Computed values

In experiments on Sr2MnO4 (I4/mmm), the ordered moment is 2.42 μB (K2NiF4 type, for Mn, along c, neutron diffraction). r2SCAN+U predicts that K2NiF4-type Sr₂MnO₄ has a largest atomic moment of 2.55 μB, a magnetisation of 0.00 T and a lead of parallel spins over the best other order of -57 meV per magnetic atom.

r2SCAN+U predicts that monoclinic yttrium cobaltite (#11) has a volume of 11 Å³/atom.

r2SCAN+rVV10 predicts that ZnNiSb2F16 (P-1) has a density of 3.86 g/cm³, an energy above competing phases of 50 meV/atom and a cohesive energy of 3.57 eV/atom.

DFT (r2SCAN) gives orthorhombic Y₂Zr₂Cu₇Al₄ (#35) a density of 6.16 g/cm³, a cohesive energy of 4.46 eV/atom and a states at Fermi level of 0.25 per eV per atom.

DFT (r2SCAN) gives monoclinic Pd₂As₃Se (#4) a magnetic moment of 0.0 μB/atom.

DFT (r2SCAN) predicts that a delafossite CuRhO₂(01-12) slab (#166) has a surface energy of 1.2 J/m2.

DFT (r2SCAN) predicts that Ir3In2GaB (Amm2) has a magnetic moment of 0.0 μB/atom.

r2SCAN+rVV10 predicts that cubic BaSrPt (#216) has a magnetic moment of 0.0 μB/atom.

DFT (r2SCAN) gives CaLaRh2Ge2 (Pmma) a volume of 21 Å³/atom.

hybrid DFT (HSE06) predicts that rhombohedral Rb₃SbTe₄ (#161) has a calculated least direct gap of 1.28 eV.

r2SCAN+rVV10 gives LiInO2 (I41/amd) a density of 5.94 g/cm³, an energy above competing phases of -44 meV/atom and a cohesive energy of 4.49 eV/atom.

the study of a defect (r2SCAN+rVV10, against HSE06's band edges) gives Hᵢ in tetragonal NaMgAs (#129) a defect's formation energy in mid-gap, under the growth that favours it of 1.66 eV.

DFT (r2SCAN) predicts that Si: the Si(001) surface with 2 P and 2 H added, structure 7e225c has an energy from the start of 0.18 eV.

As measured, Ag2SO4 (Fddd) has a band gap of 3.86 eV (orthorhombic, powder, 300 K, UV-vis-NIR diffuse reflectance). hybrid DFT (HSE06) gives orthorhombic silver sulphate a calculated band gap of 3.0 eV.

HSE06+D3 predicts that CdGa2S4 (I-4) has a formation energy of -0.8 eV/atom.

DFT (r2SCAN) gives SiC: 4H-SiC with 2 N and 1 O added, and 1 C and 1 Si removed, in charge state −1, structure 5f28e2 an energy from the start of -1.39 eV.

hybrid DFT (HSE06) predicts that trigonal Cs₉Sb₂I₃ (#164) has a calculated band gap of 0.2 eV.

hybrid DFT (HSE06) predicts that orthorhombic LaMg₃P₃ (#62) has a calculated least direct gap of 1.06 eV.

DFT (r2SCAN) predicts that orthorhombic RhSiP (#31) has a magnetic moment of 0.0 μB/atom.

r2SCAN+U predicts that monoclinic K₄FeCrO₈ (#11) has a formation energy of -1.7 eV/atom.

DFT (r2SCAN) gives hexagonal CaLa₃Ru₂ (#191) a volume of 30 Å³/atom.

Our DFT code (r2SCAN) predicts that GaSb with Ge impurities at 10^18.1 cm⁻³, grown at 520 °C under conditions corresponding to 0.5 on a scale from anion-poor (0) to anion-rich (1) has a log10 of the holes per cm³ of 18.27, an acceptor level of 0.0103 eV, a log10 of the compensating charge per cm³ of 12.46 and a supersaturation of -0.646 eV.

PBE with harmonic transition-state theory and trapping gives H in W containing 4 ppm of vacancies at 480 °C a log10 of the permeability in mol/(m s Pa^½) of -15.10.

DFT (r2SCAN) gives a monoclinic tungsten triboride(310) slab (#12) a work function of 4.9 eV.

r2SCAN+rVV10 gives tetragonal BeSiP₂ (#122) a volume of 17 Å³/atom.

VASP (PBEsol with hybrid band edges) predicts that 4H-SiC:Ga ([Ga] = 10^18.05 cm⁻³, growth temperature 1400 °C, anion share 1) (remark: in holes, at the solubility limit) has a log10 of the doping limit per cm³ of 14.92.

DFT (r2SCAN) gives monoclinic Cu₄HgCdS₄ (#5) a volume of 19 Å³/atom.

r2SCAN+rVV10 predicts that orthorhombic LiInSiO₄ (#62) has a magnetic moment of 0.0 μB/atom.

Our DFT code (PBEsol) predicts that MgO: MgO with 1 C and 2 H added, and 1 Mg removed, in charge state +2, structure d99240 has an energy from the start of -0.30 eV.

DFT (r2SCAN) gives HoWO4Cl (C2/m) a formation energy of -2.8 eV/atom.

DFT (r2SCAN) gives tetragonal Pd₂CuAg₅ (#107) a magnetic moment of 0.0 μB/atom.

DFT (r2SCAN) predicts that Ti3Pt11H2 (C222) has a formation energy of -0.7 eV/atom.